{"formula": "V2Cr4C3N3", "sg": "P3m1", "xc": "PET-OMat-S (machine-learned potential)", "G_Hill [GPa]": 255.0, "isotropic Young's modulus in the Voigt–Reuss–Hill (VRH) scheme [GPa]": 616.2, "C11 [GPa]": 659.4, "C12 [GPa]": 159.6, "C13 [GPa]": 170.1, "C33 [GPa]": 877.9}
{"formula": "K2PdS2 (potassium palladium sulfide)", "sg": "Pbam", "xc": "PET-OMAD-S (machine-learned potential)", "K0 [GPa]": 34}
{"formula": "PNbO4", "sg": "C2/c", "xc": "PBEsol", "index of refraction n for 193 nm light": 1.851, "k (193 nm)": 1.621, "static refractive index n(0) averaged over directions": 2.349}
{"formula": "Ag3CuS2 (silver copper sulfide)", "sg": "I41/a", "case": "biaxially strained by +1.6% in the (001) plane", "xc": "PBEsol", "volume per atom [Å3/atom]": 18.4, "experiment": "unstrained Ag3CuS2 (I41/amd): volume 18.41 Å³/atom (diffraction)"}
{"formula": "Zr2Mo3Ni intermetallic", "sg": "R-3m", "xc": "HSE06", "ΔHf [eV atom⁻¹]": -0.08}
{"formula": "BeGa2Te4 (beryllium gallium telluride)", "sg": "I-4", "case": "under biaxial strain of +2% in the (001) plane, other dimensions fixed", "xc": "GLLB-SC", "calculated band-gap energy [eV]": 1.72}
{"formula": "FeCo2NiPd intermetallic", "sg": "P-1", "case": "P-1 ordering, 80% unlike pairs", "xc": "MS1", "remark": "doubtful: the cells may be in different spin or electronic states, so their differences needn't come from the stated change", "net magnetization [μB per atom]": 1.52}
{"formula": "La3Ru2Ga3 intermetallic", "sg": "C2/m", "xc": "r2SCAN", "calculated band-gap energy [eV]": 0.00}
{"formula": "Cd3HgSeS3", "sg": "P1", "xc": "r2SCAN", "electron effective mass [m₀]": 0.09}
{"formula": "Pb2MgSi2O7", "sg": "P-421m", "xc": "WC", "calculated band-gap energy [eV]": 2.77}
{"formula": "UFe6Ge6 (uranium iron germanide)", "sg": "P6/mmm", "xc": "SevenNet-l3i5 (machine-learned potential)", "lowest q = 0 optical phonon frequency ν_opt (minus sign if imaginary) [1/cm]": 58.50}
{"formula": "KTmS2 (potassium thulium sulfide)", "sg": "R-3m", "xc": "r2SCAN", "maximum local spin moment [Bohr magnetons]": 1.841}